crystal  symmetry  system  functional  remark  result  measured
Bi<sub>2</sub>Pb<sub>3</sub>S<sub>6</sub>  No. 166  -  r²SCAN+rVV10+SOC  -  formation energy -0.50 eV/atom  -
NiCoIr<sub>2</sub>  No. 12  ε_[100] = -0.75%, uniaxial  BLYP  -  density of states within about 0.2 eV of the Fermi level 1.398 states/eV per atom; mean Fermi velocity 3.303 10⁵ m/s; spin polarisation near the Fermi level -15.13 %; largest spin moment on one atom 1.544 μB  -
B<sub>3</sub>As<sub>2</sub>Sb  No. 115  with the lattice vectors of B<sub>3</sub>P<sub>2</sub>Sb  r2SCAN meta-GGA  -  mean distance to the nearest neighbour 2.057 Å; mean distance from the As site to its 4 nearest neighbours 2.032 Å  -
Be<sub>2</sub>CaBa<sub>3</sub>N<sub>4</sub>  No. 38  -  PET-OMAD-S (machine-learned potential)  -  formation energy -0.76 eV/atom  -
Ni<sub>4</sub>Mn<sub>3</sub>Co  No. 123  -  DFT (PBEsol)  not the ground state  lowest optical phonon at the zone centre (negative if imaginary) 95.07 cm⁻¹  -
wurtzite ZnTe  P63mc  +4.5% uniaxial strain along [0001]  DFT-LDA  -  calculated smallest direct gap 1.008 eV  ZnTe (P63mc): band gap = 2.3 eV (nanostructure, micro-photoluminescence of single nanowires at room temperature)
Ti<sub>2</sub>HfN<sub>2</sub>  No. 71  pressurized to 7.5 GPa  PET-OMat-S (machine-learned potential)  -  volume 12.0 Å³/atom  -
In<sub>2</sub>BiSbTe<sub>6</sub>  No. 6  under biaxial strain of -3% in the (001) plane  HSE06+D3(BJ)  -  calculated smallest direct gap 0.561 eV  -
Zn<sub>2</sub>RuLa<sub>3</sub>  No. 123  under biaxial strain of -2.4% in the (001) plane  PBEsol+DMFT  -  largest lasting moment of a d shell in the paramagnet 0.135 μB; largest instantaneous moment of a d shell 1.502 μB; mass enhancement of the quasiparticles 1.042  -
CdAgCuGeS<sub>2</sub>Te<sub>2</sub>  No. 1  -  DFT (PBEsol)  -  transverse speed of sound in a polycrystal 1.860 km/s; elastic Debye temperature 213.7 K  -
L12 Pd<sub>3</sub>Pt  No. 221  under biaxial strain of -1% in the (001) plane  DFT-LDA  -  density of states within about 0.2 eV of the Fermi level 1.918 states/eV per atom; energy relative to the unstrained cell 1.398 meV/atom; mean in-plane stress, positive in tension -2.226 GPa  -
CuAl2-type NiTa<sub>2</sub>  -  under biaxial strain of +1% in the (100) plane  EAM (force field)  -  energy relative to the unstrained cell 1.299 meV/atom; mean in-plane stress, positive in tension 1.327 GPa  -
In<sub>4</sub>AlAs<sub>2</sub>Bi<sub>3</sub>  No. 44  -  r2SCAN meta-GGA  doubtful; metallic, and in good metals electrons carry most of the heat; the lattice part leaves out scattering by electrons, so may be too high  mean lattice thermal conductivity at 300 K 3.220 W/(m K); mean lattice thermal conductivity at 300 K with a single isotope of each element 3.222 W/(m K)  -
BiRhNb  No. 216  -  DFT (PBEsol)  -  volume 20.5 Å³/atom  -
SnKFI<sub>2</sub>  No. 11  -  HSE06+D3(BJ)  without LO-TO splitting  highest zone-center phonon 409 cm-1  -
InS  Pnnm  -  PBE0-1/3  doubtful: the result may owe much to the strain of another method's geometry  calculated band gap 3.42 eV  band gap = 1.9 eV (orthorhombic)